{"compound": "O₃ScY", "space_group": "P2₁/m, No. 11", "method": "r²SCAN", "cell volume per atom [Å³/atom]": 14.0}
{"compound": "Ba₂O₆SnZr", "space_group": "P4/mmm, No. 123", "method": "MACE-MPA-0 (machine-learned potential)", "cell volume per atom [Å³/atom]": 15.0}
{"compound": "Ni₅Ta", "space_group": "Cmmm, No. 65", "method": "HSE06", "electronic DOS in a window of about ±0.2 eV centered on the Fermi energy [states/eV per atom]": 0.440}
{"compound": "alpha-SnS", "space_group": "Pnma", "system": "-0.75% uniaxial strain along [010]", "method": "HSE06", "lattice constant a [angstrom]": 11.39, "cell length b [angstrom]": 3.936, "lattice parameter c [angstrom]": 4.519, "crystal density [g/cc]": 4.941, "average nearest-neighbor distance [angstrom]": 2.627, "minimum first-shell distance around S [angstrom]": 2.627, "experimental value": "SnS (Pnma): a = 11.19, b = 3.98, c = 4.33 Å (295 K, synchrotron powder XRD, on the paper's own axes); unstrained SnS (orthorhombic, Pnma): density = 5.08 g/cm³"}
{"compound": "A15 GeV₃", "space_group": "Pm3̄n, No. 223", "system": "uniaxial strain ε = -2.4% along [110]", "method": "WC", "computed bandgap energy [eV]": 0.00, "experimental value": "unstrained GeV3 (A15, Pm-3n): band gap = 0 eV (a metal, no gap)"}
{"compound": "Rb2TlInO4", "space_group": "P2/m", "system": "+2% biaxial strain in the (010) plane", "method": "TM", "computed smallest valence-to-conduction band gap at the same k-point [eV]": 1.355}
{"compound": "GaLiSe₂", "space_group": "P4̄m2, No. 115", "method": "HSE06", "cell volume per atom [Å³/atom]": 23.1, "experimental value": "GaLiSe2 (Pna21): volume = 22.98 Å³/atom (diffraction)"}
{"compound": "n = 2 Ruddlesden–Popper Ba₃Hf₂S₇", "method": "revTPSS", "computed bandgap energy [eV]": 0.78}
{"compound": "HfS₆W₂", "space_group": "P3̄1m, No. 162", "method": "vdW-DF-C09", "computed bandgap energy [eV]": 0.00}
{"compound": "Ge₃O₄Zn", "space_group": "Pmm2, No. 25", "method": "r²SCAN", "electron band mass [mₑ]": 0.64}
{"compound": "Se₄SnZr", "space_group": "P1̄, No. 2", "method": "HSE06+D3(BJ)", "computed bandgap energy [eV]": 0.00}
{"compound": "Bi₄Cl₄OS₃", "space_group": "P3m1, No. 156", "method": "LDA", "hole effective mass (harmonic mean over directions) [mₑ]": 0.687}
{"compound": "Ti2TaIn", "space_group": "P4/mmm", "method": "PBEsol", "incompressibility [GPa]": 127}
{"compound": "Cs₂H₆InNa", "space_group": "Fm3̄m, No. 225", "system": "at 1.5 gigapascals", "method": "PBEsol+D3(BJ)-ATM", "lowest q = 0 optical phonon frequency ν_opt (minus sign if imaginary) [cm^-1]": 86.83, "orientationally averaged electronic relative permittivity εr,∞": 4.368, "long-wavelength refractive index n∞ averaged over polarisation directions": 2.090, "refractive index difference ne − no": 0.000}
{"compound": "3R-Se₂Ta", "method": "rVV10", "cell volume per atom [Å³/atom]": 22.9, "experimental value": "Se2Ta (P63/mmc): volume = 21.58 Å³/atom (diffraction)"}
{"compound": "AlAs₂Ga₃P₂", "space_group": "P3m1, No. 156", "system": "at 4 gigapascals", "method": "LDA", "computed smallest valence-to-conduction band gap at the same k-point [eV]": 0.960}
{"compound": "AlInO₂", "space_group": "I4mm, No. 107", "method": "SCAN", "cell volume per atom [Å³/atom]": 14.9}
{"compound": "Cl₆KV", "space_group": "R3̄, No. 148", "method": "BEEF-vdW", "remark": "doubtful", "electron band mass [mₑ]": 3.49}
{"compound": "AsTe₂Y₃", "space_group": "P3̄m1, No. 164", "system": "+0.75% (0001) biaxial strain", "method": "r²SCAN", "lattice strain perpendicular to the (0001) planes [%]": -0.769}
{"compound": "Al₆Ca₂Zn", "space_group": "C2/m, No. 12", "method": "HISS", "electronic DOS in a window of about ±0.2 eV centered on the Fermi energy [states/eV per atom]": 0.296}
{"compound": "RhSrZn", "space_group": "Imma, No. 74", "method": "MS-B86bl", "electronic DOS in a window of about ±0.2 eV centered on the Fermi energy [states/eV per atom]": 0.466}
{"compound": "CHf₃N₃Ta", "space_group": "P3m1, No. 156", "method": "PBEsol", "lowest q = 0 optical phonon frequency ν_opt (minus sign if imaginary) [cm^-1]": 81.42, "phonon-limited basal-plane resistivity at 300 K [μΩ·cm]": 52.34, "phonon contribution to the c-axis resistivity at 300 K [μΩ·cm]": 20.03, "λe-ph": 0.350, "300 K electron mean free path [nm]": 7.016}
{"compound": "CdHf₂Zn", "space_group": "P4/mmm, No. 123", "method": "PBEsol", "computed bandgap energy [eV]": 0.00}
{"compound": "MnS₄Se₂W₂", "space_group": "P3m1, No. 156", "method": "optB88-vdW", "remark": "not the ground state", "total magnetic moment per atom [μB/atom]": 0.11}
{"compound": "Al₂MoRh₃", "space_group": "P4/mmm, No. 123", "method": "PBEsol", "incompressibility [GPa]": 240}
{"compound": "AlIn₄N₅", "space_group": "I4̄m2, No. 119", "method": "TASK", "hole effective mass (harmonic mean over directions) [mₑ]": 0.271}
{"compound": "AcScTeO6", "space_group": "P312", "method": "PBEsol", "formation energy [eV atom⁻¹]": -2.61}
{"compound": "Y6AlGaN2", "space_group": "Fm-3m", "system": "+6.75% shear strain between [110] and [001]", "method": "LDA", "computed bandgap energy [eV]": 0.00}
{"compound": "Hf₃Rh₂Ti", "space_group": "P4mm, No. 99", "system": "biaxially strained by -2.25% in the (001) plane, cell otherwise fixed", "method": "PBEsol", "electronic DOS in a window of about ±0.2 eV centered on the Fermi energy [states/eV per atom]": 0.614, "strain energy per atom [meV/atom]": 21.68, "average in-plane stress (tensile positive) [GPa]": -9.254}
{"compound": "Ag₂Br₃Cl₂Cs₃", "space_group": "I4/mmm, No. 139", "method": "r²SCAN", "cell volume per atom [Å³/atom]": 37.4}
{"compound": "Fe2AlB2", "space_group": "Cmmm", "method": "HSE06", "electronic DOS in a window of about ±0.4 eV centered on the Fermi energy [states/eV per atom]": 0.186, "spin polarisation near the Fermi level [%]": -18.47, "largest local magnetic moment (spin contribution) [μB]": 1.813, "experimental value": "ordered moment = 1.3 μB (for Fe, 8 K, neutron powder diffraction)"}
{"compound": "AgNi2Co3", "space_group": "P4/mmm", "method": "EAM (force field)", "remark": "doubtful: it relaxed to a cell whose proportions differ from the given one's by over 8%", "incompressibility [GPa]": 153}